Computed values

## Pb$_4$GeSe$_5$ (space group I4, #79)
DFT-PBEsol results
electron effective mass m*: 0.39 m_0

## intermetallic V$_3$Ru$_4$Ni (space group I4/mmm, #139)
DFT-PBEsol results
DOS near E$_F$ (about ±0.2 eV): 1.009 states/eV per atom
modulus of rigidity (Hill average): 109.8 GPa
Young's modulus E in the Hill approximation: 290.4 GPa
second-order elastic constant C$_{11}$: 455.1 GPa
second-order elastic constant C$_{12}$: 160.4 GPa
second-order elastic constant C$_{13}$: 213.8 GPa

## intermetallic NbCrCo (space group Amm2, #38), neutral niobium-on-cobalt antisite (next to 4 Co, 2 Cr and 6 Nb), 36 atoms per supercell, pure elements as reference
PET-OMat-S (machine-learned potential) results
formation energy E$_f$: 1.04 eV

## KBaCoH6 (space group F-43m), neutral H interstitial, 36-atom cell
r2SCAN-L results
total spin moment m$_s$ of the cell: 1 μ_B
maximum spin magnetic moment on a single atom: 0.598 μ_B

## rubidium selenide (RbSe) (space group P31m, #157), tellurium dopant on a selenium site (site 2 of 2), 1 of 18 replaced
ωB97X results
calculated largest E$_g$ near the Fermi energy: 6.235 eV
calculated energy gap between occupied and unoccupied states: 6.235 eV

## NbVCo2 (space group P4/mmm), (110) surface, 7.8 Å film
DFT-PBEsol results
remark: doubtful
net magnetic moment μ: 0.00 μB/atom

## V2WFe (space group Fm-3m), neutral Fe vacancy, 32-atom cell
BEEF-vdW results
remark: doubtful: the average over energy may be far from the value at the Fermi level itself, and can even change the other way
DOS near E$_F$ (about ±0.4 eV): 0.801 states/eV per atom

## intermetallic Ti$_4$FeRh(1 1 0) surface (space group P4/mmm, #123), 6.4 Å thin film
r2SCAN+rVV10 results
DOS near E$_F$ (about ±0.2 eV): 1.095 states/eV per atom

## intermetallic Nb$_2$Cu$_3$Al(10-10) surface (space group P6$_3$/mmc, #194), 12.8 Å thin film
DFT-r2SCAN results
DOS near E$_F$ (about ±0.2 eV): 0.736 states/eV per atom
maximum spin magnetic moment on a single atom: 0.515 μ_B

## intermetallic VCr$_2$Pd (space group Ama2, #40)
DFT-r2SCAN results
remark: doubtful
net magnetic moment μ: 0.58 μB/atom

## strontium cobalt zinc phosphide (SrCoZnP) (space group P4/nmm, #129)
DFT-r2SCAN results
DOS near E$_F$ (about ±0.2 eV): 0.438 states/eV per atom
spin polarisation of the electronic states near the Fermi level: 24.97 %
maximum spin magnetic moment on a single atom: 0.552 μ_B

## barium uranium copper oxide (Ba$_2$UCuO$_6$) (space group I4/m, #87), fluorine dopant on an oxygen site (4-fold site), 1 of 18 replaced
DFT-PBEsol results
unit-cell edge length a: 5.756 angstrom
c-axis lattice parameter: 8.884 angstrom
mean dopant-site bond length (CN = 2): 2.218 angstrom
ΔV$_{atom}$/V$_{atom}$: 1.146 %

## intermetallic Ru$_2$PtAl$_3$(1 0 1) surface (space group P4/mmm, #123), 8.6 Å thin film
DFT-r2SCAN results
workfunction: 3.92 eV

## intermetallic CrRu$_5$ (space group Cm, #8)
DFT-PBEsol results
wavenumber of the lowest-lying optical phonon at the Brillouin zone centre (negative if imaginary): 134.9 1/cm

## intermetallic AgAl$_7$ (space group R-3m, #166)
DFT (LDA) results
DOS near E$_F$ (about ±0.4 eV): 0.352 states/eV per atom

## LiSbF6 (space group R-3), Hg substituting for Li, 1 in 4
mTASK results
total spin moment m$_s$ of the cell: 1 μ_B
maximum spin magnetic moment on a single atom: 0.590 μ_B

## lithium strontium ruthenium oxide (LiSr$_2$RuO$_6$) (space group I4/m, #87), (1 0 0) face, 8.2 Å thin film
PBEsol+DMFT results
largest long-lived d-shell local moment in the paramagnetic state: 1.338 μ_B
largest instantaneous d-shell magnetic moment: 2.026 μ_B

## intermetallic Ti$_4$WRu$_3$(1 1 0) surface (space group P4/mmm, #123), 8.6 Å thin film
PET-MAD-S 1.6 (machine-learned potential) results
surface energy σ: 2.84 J/m²

## Ta4AuSiC2 (space group P-6m2), neutral Au vacancy, 32-atom cell, from the pure elements
DFT-r2SCAN results
formation energy E$_f$: 2.37 eV

## ordered SnS$_{1.5}$Te$_{0.5}$, niobium dopant on a tin site (next to 4 S and 2 Te) in a sheet, 1 of 12 replaced
DFT-HSE06 results
remark: doubtful: it includes the strain energy of another functional's geometry
energy of substitution: -0.97 eV

## yttrium indium tin carbide (Y$_4$InSnC$_2$) (space group P-6m2, #187), (11-20) face, 3.6 Å thin film
DFT-r2SCAN results
calculated band gap: 0.00 eV

## ScHfZn2 (space group Fm-3m), (110) surface, 9.3 Å film
HISS results
calculated band gap: 0.00 eV

## chalcopyrite copper indium sulfide, phosphorus dopant on a sulfur site, 1 of 16 replaced
DFT-r2SCAN results
calculated largest E$_g$ near the Fermi energy: 0.382 eV
calculated energy gap between occupied and unoccupied states: 0.000 eV
measured: undoped CuInS2 (I-42d): band gap = 1.5 eV (optical absorption and thermoreflectance)

## intermetallic Ti$_3$CoAl$_8$ (space group P2/m, #10)
DFT (LDA) results
DOS near E$_F$ (about ±0.4 eV): 0.497 states/eV per atom

## Ti2VSn2S10 (space group C2/m), sheet, 1 layer
HSE06+D3(BJ) results
maximum spin magnetic moment on a single atom: 1.066 μ_B

## GaAl7As8 (space group Amm2), neutral Al vacancy (site 2 of 4), 64-atom cell
r2SCAN+D3(BJ) results
total spin moment m$_s$ of the cell: 3 μ_B
maximum spin magnetic moment on a single atom: 0.325 μ_B

## TaNi2Te3 (space group P21/m), sheet, 1 layer
PBEsol+DMFT results
largest long-lived d-shell local moment in the paramagnetic state: 0.132 μ_B
largest instantaneous d-shell magnetic moment: 0.997 μ_B
quasi-particle mass in units of the bare band mass: 1.267

## HfTa2Cr8Al (space group P3m1), Nb substituting for Ta (next to 12 Cr, 3 Hf and 1 Ta), 1 in 6
optPBE-vdW results
DOS near E$_F$ (about ±0.4 eV): 0.838 states/eV per atom

## WSe$_6$ICl$_6$ (space group P-1, #2), sulfur dopant on a selenium site (site 3 of 3), 1 of 12 replaced
DFT (LDA) results
remark: doubtful: it includes the strain energy of another functional's geometry
energy of substitution: -0.22 eV

## MgZn2O3 (space group C2221), (110) surface, 8.6 Å film
DFT-HSE06 results
surface energy σ: 1.85 J/m²

## lithium niobium vanadium selenide (Li$_2$NbVSe$_4$) (space group P-6m2, #187)
DFT-PBEsol results
electron effective mass m*: 0.99 m_0

## intermetallic Ti$_4$Mo$_3$ (space group R-3m, #166)
DFT-PBEsol results
wavenumber of the lowest-lying optical phonon at the Brillouin zone centre (negative if imaginary): 86.49 1/cm